Simulation summary

1. SnMgO<sub>2</sub> (P4mm): PBEsol electron band mass 0.49 m₀
2. Cd5S2Se2Te (I-4m2), -4.5% uniaxial strain along [001]: PBEsol cell volume per atom 27.5 Å³/atom
3. ZrC (Fm-3m), with the lattice vectors of TaC: LDA average DOS within approximately ±0.2 eV of the Fermi level 0.134 states/eV per atom
4. TiO<sub>2</sub> (P3<sub>1</sub>21): MACE-MPA-0+D3(BJ) (machine-learned potential) formation energy -3.09 eV/atom; vs experiment: TiO2 (phase not stated): formation enthalpy = -938.7 kJ/mol (298 K)
5. SrSnZr<sub>2</sub>O<sub>6</sub> (Pmm2): PBE formation energy -2.83 eV/atom
6. MnBi<sub>2</sub>Se<sub>2</sub>Te<sub>2</sub> (R3m), (0001) in-plane biaxial strain of -1%: rev-vdW-DF2 lattice strain Δd/d<sub>0</sub> of the (0001) planes 1.066 %
7. GeSiCSn (Pmm2): PBE cell volume per atom 18.7 Å³/atom
8. Ta<sub>2</sub>TiC<sub>2</sub> (R-3m): PET-OMat-S (machine-learned potential) B<sub>0</sub> 236 GPa
9. GaAl2N3 (Cm), +3% uniaxial strain along [100], other dimensions held: PBE ΔE vs. the undeformed cell 9.955 meV/atom, uniaxial tensile stress (negative in compression) 9.656 GPa
10. 2H-SiGe, -2.4% axial strain in the [11-20] direction: PET-OMAD-S (machine-learned potential) lowest q = 0 optical phonon frequency ν<sub>opt</sub> (minus sign if imaginary) 67.16 1/cm
11. Pb<sub>2</sub>SSe (R-3m): PBEsol theoretical E<sub>gap</sub> 0.20 eV; vs experiment: PbS0.5Se0.5 (alloy, Fm-3m): band gap = 0.33 eV (300 K)
12. Ti<sub>2</sub>SiGe (P-6m2), (0001) in-plane biaxial strain of -0.8%: optB88-vdW average band velocity magnitude at E<sub>F</sub> 3.125 10⁵ m/s, average in-plane stress (σ<sub>xx</sub> + σ<sub>yy</sub>)/2 (tensile > 0) -0.905 GPa
13. Sr<sub>3</sub>Hf<sub>2</sub>SnO<sub>9</sub> (P4/mmm): LAK electron band mass 0.45 m₀
14. SnPtS<sub>4</sub> (P-3m1), (0001) in-plane biaxial strain of -1%: LDA theoretical E<sub>gap</sub> 0.52 eV
15. Ru<sub>2</sub>GeSi (P4/mmm): WC (remark: doubtful) average band velocity magnitude at E<sub>F</sub> 7.821 10⁵ m/s
16. ScGeSbTe<sub>4</sub> (I-4m2): LDA a 5.890 angstrom, c 11.65 angstrom, mass density 6.159 g cm⁻³, mean nearest-neighbour distance 2.904 angstrom